{"compound": "ZnCa4O5", "space_group": "No. 12", "system": "(201) face", "method": "r2SCAN", "surface formation energy [J/m^2]": 0.9}
{"compound": "KAs", "space_group": "No. 19", "method": "strained cells' levels (r2SCAN, without spin-orbit coupling)", "hole deformation potential [eV]": 1.0}
{"compound": "D022 Al3Hf", "method": "r2SCAN, from the Fermi surface", "mean plasma frequency [eV]": 5.03}
{"compound": "Zn2SiO4 phase IV", "method": "r2SCAN", "cell volume per atom [Å³/atom]": 12, "measured": "Zn2SiO4 (R-3): volume 12.52 Å³/atom (diffraction)"}
{"compound": "Sc4GeTe4", "space_group": "No. 12", "method": "r2SCAN+rVV10", "mass density [g cm⁻³]": 5.30, "decomposition energy (negative if stable) [meV atom⁻¹]": 3, "atomization energy per atom [eV atom⁻¹]": 4.78, "DOS(EF) [per eV per atom]": 0.09}
{"compound": "ZrMo3N4", "space_group": "Pm-3m", "method": "r2SCAN", "mean absorption cross section per unit volume of a small sphere in water at wavelengths from 400 to 700 nm [μm² per μm³]": 21.1}
{"compound": "Sc2TeS2", "space_group": "Immm", "method": "strained cells' stresses (r2SCAN+rVV10)", "longitudinal elastic constant supplied to AMSET [GPa]": 103}
{"compound": "Y2Sc2Tl2O", "space_group": "I4/mmm", "method": "r2SCAN", "mass density [g cm⁻³]": 7.38, "decomposition energy (negative if stable) [meV atom⁻¹]": -51, "atomization energy per atom [eV atom⁻¹]": 4.65, "DOS(EF) [per eV per atom]": 0.15}